DFT results

| compound | symmetry | system | experiment | functional | remark | result |
|---|---|---|---|---|---|---|
| Sr₂MoCdO₆ | Fm3̄m, cubic | - | - | GGA-PBEsol | - | shear modulus (VRH average) 33.91 GPa; isotropic Young's modulus in the Voigt–Reuss–Hill (VRH) scheme 93.96 GPa; elastic stiffness constant C11 237.6 GPa; elastic stiffness constant C12 86.14 GPa; elastic stiffness constant C44 18.45 GPa |
| Cs₂MgIBr₃ | Immm, orthorhombic | under 1.5 GPa | - | r²SCAN | - | unit-cell parameter a 5.279 Å; lattice parameter b 5.624 Å; lattice parameter c 17.54 Å; calculated density 4.189 g/cc; mean nearest-neighbour distance 2.916 Å; average distance from the Cs site to its 9 nearest neighbors 3.779 Å |
| Hg₄CdSe₄Te | Imm2, orthorhombic | - | - | DFT-LDA | doubtful: it includes the strain energy of another functional's geometry | formation energy -0.2 eV atom⁻¹ |
| Nb₂WCo₅ | Imm2, orthorhombic | - | - | r²SCAN | - | electronic density of states near the Fermi level (within about 0.2 eV) 1.089 states/eV per atom |
| SrCaFePbO6 | F-43m | - | - | LDA+U | - | electronic density of states near the Fermi level (within about 0.2 eV) 0.114 states/eV per atom; spin polarisation in the vicinity of the Fermi level 99.13 %; maximum spin magnetic moment on a single atom 3.675 Bohr magnetons |
| Ba₂MoWO₈ | I4̄, tetragonal | - | - | HSE | - | average volume per atom 17 Å3/atom |
| Nb₂P₃ | C2/m, monoclinic | - | - | r²SCAN | - | average volume per atom 18 Å3/atom |
| Ag4SnBi | F-43m | - | - | r²SCAN | - | electronic density of states near the Fermi level (within about 0.2 eV) 0.362 states/eV per atom |
| PdNi₁₂Ag₃ | P4/mmm, tetragonal | - | - | EAM (force field) | without LO-TO splitting | ω_max(Γ) 263 1/cm |
| PtTi | P2₁3, cubic | - | PtTi (Pm-3m): volume 16.26 Å³/atom (diffraction) | r2SCAN+rVV10 | - | average volume per atom 16 Å3/atom |
| Li₇TaO₆ | R3, rhombohedral | under biaxial strain of +0.5% in the (101̄0) plane | - | DD-r2SCANH | - | calculated band gap Eg 7.6 eV |
| Rb4CdAs2 | R-3m | on the lattice of K4CdAs2 | - | HSE | - | calculated band gap Eg 1.2 eV |
| Cs₂TlCrF₆ | Fm3̄m, cubic | - | - | MS-B86bl | - | magnetization M 0.3 μ_B/atom |
| LaTlInAsSe₄ | P2/m, monoclinic | - | - | SCAN | doubtful: it includes the strain energy of another functional's geometry | formation energy -0.8 eV atom⁻¹ |
| MgGeTeO6 | P312 | - | - | r²SCAN | - | bulk modulus K 140 GPa |
| NbV₄Co | F4̄3m, cubic | - | - | PBEsol+DMFT | - | calculated band gap Eg 0.0 eV |
| Hf₅Al₂N₃ | R3̄m, rhombohedral | +1% strain applied along the [112̄0] axis | - | r²SCAN | - | calculated band gap Eg 0.0 eV |
| Pd₃ZnO₆ | Cmmm, orthorhombic | - | - | mBJ | - | calculated direct band gap 0.616 eV |
| La₄Ag₂PbGa | R3̄m, rhombohedral | +3.6% strain applied along the [112̄0] axis | - | r²SCAN | - | average volume per atom 29 Å3/atom |
| CrAs₂Se₆ | R3, rhombohedral | under biaxial strain of +2.4% in the (0001) plane | - | HSEsol | - | magnetization M 0.2 μ_B/atom |
| MnAl | Pm-3m | +2.4% biaxial strain in the (001) plane, other dimensions held | - | HSE | doubtful | strain energy 8.609 meV atom⁻¹; avg. in-plane stress (+ = tension) 4.058 GPa |
| Hf₂Mg₂C | R3̄m, rhombohedral | - | - | HSE | - | calculated band gap Eg 0.0 eV |
| Si4Se5S | C2/m | - | - | GGA-PBEsol | - | formation energy -0.2 eV atom⁻¹ |
| W₂ReSSe₅ | Cm, monoclinic | under biaxial strain of +1.5% in the (001) plane | - | r2SCAN+D3(BJ) | - | electronic density of states near the Fermi level (within about 0.2 eV) 0.482 states/eV per atom; strain energy 4.718 meV atom⁻¹; avg. in-plane stress (+ = tension) 2.572 GPa |